Q: What does PET-MAD-S 1.6+D3(BJ) (machine-learned potential) give for alpha-CF4 in C2/c?
A: The cell volume per atom is 11.9 Å^3/atom.
Experimentally, it has a volume of 13.32 Å³/atom (diffraction).

Task: estimate the PET-OMat-S (machine-learned potential) result for lithium nitride (Li₃N) in P6/mmm, No. 191 (+2.4% (0001) biaxial strain).
Answer: cell volume per atom 11.6 Å^3/atom
As measured, unstrained Li3N (P6/mmm) has a volume of 11.36 Å³/atom (diffraction).

Q: What does r2SCAN give for GaAlBP3 in Cm?
A: The cell volume per atom is 17.2 Å^3/atom.

Q: What does r2SCAN give for Ca₃Ga₄Si₂ in C2/m, No. 12 (+1% [100] uniaxial strain)?
A: The cell volume per atom is 22.1 Å^3/atom.